Simulation summary

1. rock-salt titanium monocarbide, under uniaxial strain of -0.5% in the [111] direction: PBE cell volume per atom 10.1 Å³ per atom; vs measured: unstrained TiC (Fm-3m): volume = 10.13 Å³/atom (diffraction)
2. ordered Sc0.5In0.5N (R3m): vdW-DF-cx cell volume per atom 15.1 Å³ per atom
3. cubic sodium tetraselenoantimonate, (001) biaxial strain, ε = +0.5%: r²SCAN cell volume per atom 26.4 Å³ per atom; vs measured: unstrained Na3SbSe4 (I-43m): volume = 26.38 Å³/atom (diffraction)
4. elpasolite Cs2NaYF6 (Fm-3m): PET-OMAD-S (machine-learned potential) cell volume per atom 18.3 Å³ per atom
5. D019 Ti3Sn (P63/mmc): LDA cell volume per atom 16.8 Å³ per atom
6. Zr2Ni (I4/mcm), under 6 GPa: EAM (force field) cell volume per atom 17.0 Å³ per atom; vs measured: Zr2Ni (I4/mcm) at ambient pressure: volume = 18.32 Å³/atom (diffraction)
7. rock-salt lithium chloride (Fm-3m), (110) biaxial strain, ε = +3%: r²SCAN cell volume per atom 17.2 Å³ per atom; vs measured: unstrained LiCl (Fm-3m): volume = 17.00 Å³/atom (diffraction)
8. Pt (Fm-3m): PBEsol cell volume per atom 15.0 Å³ per atom; vs measured: volume = 15.09 Å³/atom (diffraction)
9. zinc-blende beryllium selenide (F-43m), under uniaxial strain of +1.5% in the [111] direction: GFN1-xTB (tight binding) cell volume per atom 17.2 Å³ per atom
10. rock-salt niobium(IV) carbide (Fm-3m), under 2.5 GPa: MACE-MPA-0 (machine-learned potential) cell volume per atom 11.3 Å³ per atom; vs measured: NbC (Fm-3m) at ambient pressure: volume = 11.16 Å³/atom (diffraction)
11. c-boron monoarsenide, (001) biaxial strain, ε = -1.5%: PBE cell volume per atom 13.6 Å³ per atom; vs measured: unstrained BAs (F-43m): volume = 13.63 Å³/atom (diffraction)
12. epsilon-ZrH2 (I4/mmm): LAK cell volume per atom 9.5 Å³ per atom; vs measured: volume = 9.25 Å³/atom (diffraction)
13. beta-silver(I) iodide (P63mc): PBE cell volume per atom 36.6 Å³ per atom; vs measured: volume = 34.03 Å³/atom (diffraction)
14. 211 MAX phase vanadium aluminium carbide, under 6 GPa: LDA cell volume per atom 11.2 Å³ per atom
15. defect chalcopyrite ZnGa2S4 (I-4): PET-OMAD-S (machine-learned potential) cell volume per atom 20.4 Å³ per atom
16. hcp zirconium: CHGNet 0.3.0 (machine-learned potential) cell volume per atom 23.5 Å³ per atom; vs measured: volume = 23.28 Å³/atom (diffraction)
17. AgZnP (F-43m): PET-MAD-S 1.6 (machine-learned potential) cell volume per atom 17.5 Å³ per atom
18. CoCuAl3 (P3m1): EAM (force field) cell volume per atom 15.7 Å³ per atom
19. Mg3CdTe4 (Cm): PBE cell volume per atom 34.8 Å³ per atom
20. B2PSb (R3m), (0001) biaxial strain, ε = +2%: MACE-MPA-0+D3(BJ) (machine-learned potential) cell volume per atom 15.1 Å³ per atom
21. antifluorite dipotassium sulfide, under 4 GPa: PBE cell volume per atom 29.5 Å³ per atom; vs measured: K2S (Fm-3m) at ambient pressure: volume = 33.65 Å³/atom (diffraction)
22. face-centered cubic metallic lithium: r²SCAN cell volume per atom 21.0 Å³ per atom; vs measured: volume = 21.35 Å³/atom (diffraction)
23. wurtzite CdSe (P63mc): PBEsol cell volume per atom 28.2 Å³ per atom; vs measured: volume = 28.05 Å³/atom (diffraction)
24. SrAl4 (Fmmm): LDA cell volume per atom 21.1 Å³ per atom